Q: What does PET-OMat-S (machine-learned potential) give for tetragonal ordered Cd0.2Zn0.8Te in #82?
A: The volume per atom is 30.8 Å^3/atom.

Task: estimate the OFR2 result for tetragonal MoRhPt in #107.
Answer: DOS within ~0.4 eV of EF 0.776 states/eV per atom

Task: estimate the DFT-PBEsol result for a (001) film of AuBi (about 12 Å thick).
Answer: workfunction 4.50 eV

Task: estimate the DFT-r2SCAN result for trigonal Zr3CuAl3Si2 in #157 (remark: doubtful: the average over energy may be far from the value at the Fermi level itself, and can even change the other way).
Answer: DOS within ~0.4 eV of EF 0.355 states/eV per atom

Task: estimate the DFT-r2SCAN result for the (100) surface plane of monoclinic ordered InP0.4As0.6 in #5 (14.2 Å slab).
Answer: E_surf 0.92 J/m^2

Task: estimate the HISS result for a Ni dopant on a Hf site (Ni_Hf) in 1T-hafnium(IV) selenide in #164 (substituted fraction x = 1/18).
Answer: theoretical largest eigenvalue gap in the neighborhood of the Fermi level 1.001 eV and theoretical E_LUMO − E_HOMO 1.001 eV
Experiment gives undoped HfSe2 (P-3m1) a band gap of 1.1 eV.

Task: estimate the WC result for the (010) surface plane of monoclinic BaAgBiSe3 in #11 (6.4 Å slab).
Answer: VBM depth below vacuum 4.58 eV

Task: estimate the DFT-r2SCAN result for a Pt dopant on a Ni site (Pt_Ni) in rhombohedral Ti2Ni2Zn3 in #166 (substituted fraction x = 1/8).
Answer: substitution energy -1.00 eV